DFT results

A sheet of InGaSe2 (P-3m1) (2 layers) was studied in HSE06@PBE, where its computed VBM–CBM gap equals 1.68 eV.
Within HSE06@PBE, the (11-20) surface plane of TlYS<sub>2</sub> (R-3m) (5.9 Å thick) is found to have a computed VBM–CBM gap of 1.87 eV.
Within DFT-HSE06, a 2D sheet of Ge<sub>4</sub>SeS<sub>3</sub> is found to have a computed VBM–CBM gap of 2.08 eV.
Within HSE06@PBE, CdHgZn<sub>2</sub>Se<sub>2</sub>S<sub>2</sub> (Pm) is found to have a computed VBM–CBM gap of 1.35 eV.
Within HSE06@PBE, a free-standing 2D crystal of GeBiSbTe₄ (#11) (2 layers) is found to have a computed VBM–CBM gap of 0.78 eV. As measured, bulk GeBiSbTe4 (trigonal, R-3m) has a band gap of 0.2 eV.
Within WC, Ta<sub>3</sub>B<sub>4</sub> (Immm) is found to have a computed VBM–CBM gap of 0.00 eV.
SrAl2S4 (Cccm) was studied in WC, where its computed VBM–CBM gap equals 3.75 eV.
Within PBE0@PBE, B3 zinc monoxide is found to have a computed VBM–CBM gap of 3.09 eV. Experiment gives ZnO (F-43m) a band gap of 3.27 eV (zinc blende).
Within vdW-DF-cx, Bi<sub>2</sub>IBr (C2/m) is found to have a computed VBM–CBM gap of 0.52 eV. In the lab, BiBr0.5I0.5 (alloy, C2/m) shows a band gap of 0.1 eV (77 K, laser ARPES on cleaved).
WSSe (Imm2) was studied in PBE+D3(BJ), where its computed VBM–CBM gap equals 0.86 eV. Experiment gives WSSe (P3m1) an optical gap of 1.89 eV (film, 1 layer, 4 K, reflectance contrast and photoluminescence).
A 2D sheet of CdCl2-type cobaltous chloride (4-layer) was studied in PBEsol0, where its computed VBM–CBM gap equals 4.79 eV. In experiments on CoCl2 (R-3m), the band gap is 3.9 eV (film, 1 layer, scanning tunnelling spectroscopy at low temperature).
Within DFT-PBE, Sn<sub>2</sub>GeSiO<sub>8</sub> (Cmm2) is found to have a computed VBM–CBM gap of 1.51 eV.
Within GLLB-SC, rhombohedral SbI3 (R-3) is found to have a computed VBM–CBM gap of 3.20 eV. Measurements on SbI3 (R-3) find a band gap of 2.2 eV.
Within B3LYP, MgCd<sub>5</sub>S<sub>6</sub> (P31m) is found to have a computed VBM–CBM gap of 2.83 eV.
Sc2InGaO6 (R3) was studied in RPBE, where its computed VBM–CBM gap equals 3.99 eV.
A 2D sheet of B<sub>2</sub>CS was studied in PBE0@PBE, where its computed VBM–CBM gap equals 3.08 eV.